We ran G0W0@r2SCAN on Ga8CuSc2 in P4/mmm, #123 (start: r²SCAN) and found that its τe at 2 eV (G₀W₀) is 12.1 fs, its electron inelastic mean free path λ at 2 eV in the G0W0 approximation is 4.8 nm, its G0W0 quasiparticle lifetime of holes 2 eV below the Fermi level is 13.4 fs, its hole λ_inel (2 eV, G₀W₀) is 9.5 nm and its electron inelastic mean free path λ at 5 eV in the G0W0 approximation is 1.1 nm.
We ran r2SCAN+rVV10 on mercury polonide in Pnnm, #58 and found that its volume is 35.5 Å³/atom. Experiment gives HgPo (Fm-3m) a volume of 30.52 Å³/atom (diffraction).
When the (130) face of AlZnGeN3 in C222, #21 is calculated with r²SCAN (remark: may be polar), the surface energy per unit area is 2.40 J/m2.
When ordered Hf0.5Zr0.5Se in P-6m2, #187 is calculated with r2SCAN+rVV10, the calculated density is 9.09 g/cm³, the ΔE vs. competing phases is -1 meV atom⁻¹, the atomization energy per atom is 6.00 eV per atom and the DOS at EF is 0.07 per eV per atom.
We ran r²SCAN on the (41-50) face of SnRaF6 in R-3, #148 and found that its surface energy per unit area is 0.34 J/m2.
We ran HSE06, of the electrons alone, at long wavelengths on InTa(CN2)F4 in I-4m2 and found that its n_max − n_min is 0.604 and its n is 1.665.
We ran r²SCAN on Mn3LiTe4 in P-43m, #215 and found that its calculated density is 4.57 g/cm³, its ΔE vs. competing phases is 75 meV atom⁻¹, its atomization energy per atom is 3.15 eV per atom and its DOS at EF is 0.35 per eV per atom.
We ran Boltzmann equation in PET-MAD, on a structure that the potential relaxed and DFT didn't on ordered Ga0.75Al1.25O3 in Cm, #8 (temperature: 300) and found that its isotropic average of the lattice thermal conductivity κl at 300 K from MLP-based BTE calculations is 19.35 W/(m K), its BTE-calculated κ_latt in the direction of easiest heat flow at 300 K (ML interatomic potential) is 27.87 W/(m K), its min. principal κL (300 K, BTE, MLIP) is 14.05 W/(m K), its ratio of maximum to minimum directional lattice thermal conductivity at 300 K from the Boltzmann transport equation with a machine learning interatomic potential is 1.98, its isotropic average of κl at 300 K in the absence of isotopic disorder (MLFF-based Boltzmann transport calculation) is 19.55 W/(m K) and its MLIP-predicted mean relative line width of the phonon modes at 300 K from the Peierls-Boltzmann equation is 0.93 %.
When the (0001) surface of InNbS2 in P-6m2 is calculated with r²SCAN, the work function φ is 3.79 eV.
We ran r²SCAN on Zn2CdRb2GeTe6 in C2/c, #15 and found that its calculated density is 4.78 g/cm³, its ΔE vs. competing phases is 22 meV atom⁻¹ and its atomization energy per atom is 2.58 eV per atom.
We ran derived from AMSET without the carriers' screening of phonons (r2SCAN's bands fitted to HSE06's, with spin-orbit coupling), and from the phonons' Boltzmann equation (r2SCAN) on stannic selenide in Fd-3m, #227 (temperature: 300) and found that its ZT_max (p-type, T = 900 K, κph scaled from 300 K) is 1.19.
We ran r2SCAN+rVV10 on the (10-14) face of AgTe3 in R-3m, #166 and found that its surface energy per unit area is 0.29 J/m2.